With SevenNet-l3i5+D3(BJ) (machine-learned potential), we obtain for CBr2OS (space group P21/c) (remark: doubtful: it relaxed to a cell whose proportions differ from the given one's by over 8%) an atomic volume of 25.4 Å^3/atom.

With HSE06+D3, we obtain for beta-gallium(II) sulfide (space group P63/mmc) (at 2 GPa) an atomic volume of 20.6 Å^3/atom. Experimentally, GaS (P63/mmc) at ambient pressure has a volume of 21.57 Å³/atom (diffraction).

Calculations on Y3Hg4Al2 (space group C2/m) with HSE06 yield an atomic volume of 23.1 Å^3/atom.

With PBEsol, we obtain for PbGe3C2 (space group P3m1) an atomic volume of 17.7 Å^3/atom.

Calculations on UNi2P2O10 (space group P-1) with HISS yield an atomic volume of 12.4 Å^3/atom.

Calculations on Sr3Al2O6 (space group R-3c) with PBEsol yield an atomic volume of 15.0 Å^3/atom.

Calculations on Hf3S5Te (space group P3m1) (+2.4% biaxial strain in the (0001) plane) with r²SCAN+D3(BJ) yield an atomic volume of 24.3 Å^3/atom.

Calculations on CrFe3 (space group P-6m2) with WC yield an atomic volume of 10.3 Å^3/atom.

Calculations on TaPdTe4 (space group Cm) (+0.5% biaxial strain in the (100) plane) with rev-vdW-DF2 yield an atomic volume of 26.2 Å^3/atom.

With PBEsol, we obtain for In3GaN2As2 (space group Cm) an atomic volume of 19.6 Å^3/atom.

With MEAM (force field), we obtain for Co3Cu intermetallic (space group P-6m2) (+0.8% biaxial strain in the (0001) plane) an atomic volume of 11.4 Å^3/atom.

Calculations on iron distannide (space group Fddd) (spins ferromagnetic) with HSE06 (remark: doubtful) yield an atomic volume of 20.3 Å^3/atom. Experimentally, FeSn2 (I4/mcm) has a volume of 18.97 Å³/atom (diffraction).

Calculations on C10H22Cl4Se2Sn (space group C2/c) with r²SCAN+D3(BJ) yield an atomic volume of 11.4 Å^3/atom. As measured, C10H22Cl4Se2Sn (C2/c) has a volume of 11.67 Å³/atom (120 K, diffraction).

With rVV10, we obtain for C7H8Se (space group P21) an atomic volume of 10.5 Å^3/atom.

With PBEsol, we obtain for zirconium vanadium nitride (Zr3VN) (space group C2/m) an atomic volume of 17.2 Å^3/atom.

Calculations on AuS2Cl (space group C2221) (+0.5% uniaxial strain along [100]) with HSE06+D3 yield an atomic volume of 25.2 Å^3/atom.